First-principles data

With PBE, we obtain for a (001) film of Pt$_{2}$Ni$_{3}$Cu (film thickness ca. 12 Å, Miller indices {101} in the underlying tetragonal lattice, Ir substitution at the outermost Ni positions) a work function Φ of 5.37 eV.
Calculations on a (10$\bar{1}$0)-oriented AgAl surface (P$\bar{3}$m1, #164) (5.1 Å thick film) with r²SCAN yield a work function Φ of 4.44 eV.
Experiment gives TaS2 (P63/mmc) a work function of 5.6 eV. With r²SCAN, we obtain for a sheet of 2H-TaS$_{2}$ (P6$_{3}$/mmc, #194) (3-layer-thick film) a work function Φ of 6.09 eV.
Calculations on a (100)-oriented MnFeGaBi surface (Pmn2$_{1}$, #31) (8.2 Å thick film) with PBEsol yield a work function Φ of 4.31 eV.
With r²SCAN, we obtain for a neutral vacancy on the sulfur sublattice (V$_\text{S}$) (site 2 of 5) in a sheet of Ti$_{3}$S$_{5}$Se (cell size N$_{atoms}$ = 27) (remark: doubtful) a work function Φ of 5.44 eV.
With PBE, we obtain for a (100)-oriented ScTaRu$_{2}$Si$_{2}$ surface (Pmn2$_{1}$, #31) (8.0 Å thick film) a work function Φ of 4.34 eV.
With PBEsol, we obtain for the (110) surface of L10 AuCu (P4/mmm) (8.0 Å film) a work function Φ of 5.01 eV.
With PBE, we obtain for a (001)-oriented HfZr$_{2}$N$_{3}$ surface (Immm, #71) (9.6 Å thick film) a work function Φ of 2.67 eV.
With PBEsol+D3, we obtain for a substitutional zinc impurity at the indium site (Zn$_\text{In}$) in a sheet of InGaSe$_{2}$ (1 of 8 replaced) (remark: doubtful) a work function Φ of 5.17 eV.
In experiments on NiSi (Pnma), the work function is 4.82 eV. Calculations on a (110)-oriented NiSi surface (Pmmn, #59) (8.8 Å thick film) with r²SCAN yield a work function Φ of 4.86 eV.
With rev-vdW-DF2, we obtain for a sheet of Ge$_{2}$Sb$_{4}$S$_{3}$Te$_{5}$ (Pm, #6) (2-layer-thick film) (remark: doubtful) a work function Φ of 5.50 eV.
Calculations on a (110)-oriented HfTaC$_{2}$ surface (P4/mmm, #123) (4.6 Å thick film) with PBE yield a work function Φ of 3.12 eV.
With r2SCAN+rVV10, we obtain for a (11$\bar{2}$0)-oriented ZrNbN$_{2}$ surface (P$\bar{6}$m2, #187) (6.1 Å thick film) a work function Φ of 3.93 eV.
Calculations on a sheet of VSnS$_{4}$ (C2/m, #12) (1-layer) with r2SCAN+rVV10 (remark: doubtful: the cells may differ in a second way, such as a distortion that only some of them made, so their differences needn't come from the stated change) yield a work function Φ of 6.40 eV.
Calculations on a (010) film of CoFe (thickness ≈ 10 Å, indexed as {110} in the underlying cubic cell) with PBEsol yield a work function Φ of 5.07 eV.
Experiment gives TaC (Fm-3m) a work function of 3.8 eV. Calculations on the (110) surface of rock-salt TaC (Fm-3m) (6.3 Å film) with RPBE yield a work function Φ of 3.99 eV.
Calculations on a (11-20) film of MnSb (thickness ≈ 8 Å, Pt substituted for the outermost Mn) with r²SCAN (remark: doubtful) yield a work function Φ of 4.98 eV.
Calculations on a (11$\bar{2}$0)-oriented Ti$_{4}$HgPbC$_{2}$ surface (P$\bar{6}$m2, #187) (7.8 Å thick film) with r²SCAN yield a work function Φ of 3.63 eV.
Calculations on a (110)-oriented TaNbRu$_{2}$ surface (P4/mmm, #123) (6.5 Å thick film) with r²SCAN yield a work function Φ of 4.57 eV.
Calculations on the (110) surface of TiWGe2Si2 (F222) (8.2 Å film) with PBEsol yield a work function Φ of 4.30 eV.
Calculations on the (100) surface of Ga3Al2Sb5 (Imm2) (6.5 Å film) with PBEsol (remark: doubtful) yield a work function Φ of 4.71 eV.
In the lab, MoSi2 (I4/mmm) shows a work function of 4.73 eV. With PBEsol, we obtain for a (001)-oriented C11b MoSi$_{2}$ surface (7.8 Å thick film) a work function Φ of 4.47 eV.
Calculations on the (010) surface of WMoGeSi3 (Amm2) (6.8 Å film) with PBE yield a work function Φ of 4.36 eV.
Calculations on a (100)-oriented Mn$_{2}$Fe$_{2}$Co surface (C2/m, #12) (11.5 Å thick film) with r²SCAN yield a work function Φ of 4.10 eV.
Calculations on a sheet of NbWS$_{2}$Se$_{2}$ (Cm, #8) (2-layer-thick film) with LDA (remark: doubtful) yield a work function Φ of 5.73 eV.
With PBEsol, we obtain for a (11$\bar{2}$0)-oriented AuGaPAs surface (R3m, #160) (3.9 Å thick film) a work function Φ of 5.21 eV.
Calculations on a (10$\bar{1}$0)-oriented MoB$_{2}$ surface (P6$_{3}$/mmc, #194) (10.1 Å thick film) with PBEsol yield a work function Φ of 4.49 eV.
In the lab, WN (phase not stated) shows a work function of 5 eV. Calculations on a (10$\bar{1}$0)-oriented WN surface (P6$_{3}$mc, #186) (10.0 Å thick film) with PBE yield a work function Φ of 4.98 eV.
Calculations on a (100)-oriented CsAgF$_{3}$ surface (I4/mcm, #140) (6.3 Å thick film) with PBEsol yield a work function Φ of 6.25 eV.
Calculations on the (110) surface of HfTiN2 (P4/mmm) (6.6 Å film) with PBE yield a work function Φ of 2.41 eV.
Calculations on a (11$\bar{2}$0)-oriented Si$_{2}$CGe surface (P3m1, #156) (5.2 Å thick film) with PBE yield a work function Φ of 4.93 eV.
Calculations on a (001)-oriented Co$_{3}$Cu$_{2}$ surface (C2/m, #12) (3.9 Å thick film) with PBEsol yield a work function Φ of 4.48 eV.